First-principles data

| Crystal | Space group | System | Theory | Remark | Highest phonon wavenumber at q = 0 (without LO–TO splitting) [1/cm] | lab value |
|---|---|---|---|---|---|---|
| rhombohedral Ga7N2P2As3 | R3m | under biaxial strain of +1.5% in the (0001) plane, other dimensions fixed | PET-OMat-S (machine-learned potential) | without LO-TO splitting | 553 | - |
| orthorhombic Hf2ZrAl3 | Cmmm | fixed Hf2ZrIn3 cell | GGA-PBEsol | without LO-TO splitting | 243 | - |
| tetragonal PbSiS4 | I-4 | - | GGA-PBEsol | without LO-TO splitting | 527 | - |
| NbSn3S8 | P-3m1 | - | rVV10 | without LO-TO splitting | 322 | - |
| RhPt | P4/mmm | - | vdW-DF-cx | without LO-TO splitting | 224 | - |
| NbPd4 | I4/m | -1.5% biaxial strain in the (001) plane | PET-OMat-S (machine-learned potential) | without LO-TO splitting | 195 | - |
| trigonal SrIrRhSe6 | P312 | - | GGA-PBEsol | without LO-TO splitting | 217 | - |
| Ba2STe | P4/mmm | - | r2SCAN meta-GGA | without LO-TO splitting | 134 | - |
| tetragonal LaOsSi3 | I4mm | ε_biax = -3% in the (001) plane | r2SCAN meta-GGA | without LO-TO splitting | 415 | - |
| tetragonal Ti2InSb3 | P-4m2 | - | GGA-PBEsol | without LO-TO splitting | 245 | - |
| tetragonal MgLa2Al7 | P-4m2 | - | GGA-PBEsol | without LO-TO splitting | 387 | - |
| Mg2AsPS6 | R3 | - | MACE-MPA-0+D3(BJ) (machine-learned potential) | without LO-TO splitting | 547 | - |
| rutile MoO2 | - | - | MACE-MPA-0 (machine-learned potential) | without LO-TO splitting | 602 | MoO2 (monoclinic, P21/c): highest zone-centre phonon 740 cm⁻¹ (film, Raman spectroscopy) |
| rhombohedral In5NAs3Sb | R3m | - | SevenNet-0 (machine-learned potential) | without LO-TO splitting | 482 | - |
| tetragonal MgO | P4_2/mnm | - | r²SCAN+D3(BJ)-ATM | without LO-TO splitting | 630 | MgO (rocksalt, Fm-3m): highest zone-centre phonon 396 cm⁻¹ (single crystal, 300 K, infrared spectroscopic ellipsometry) |
| tetragonal ZrPdAg2 | I4/mmm | - | BEEF-vdW | without LO-TO splitting | 184 | - |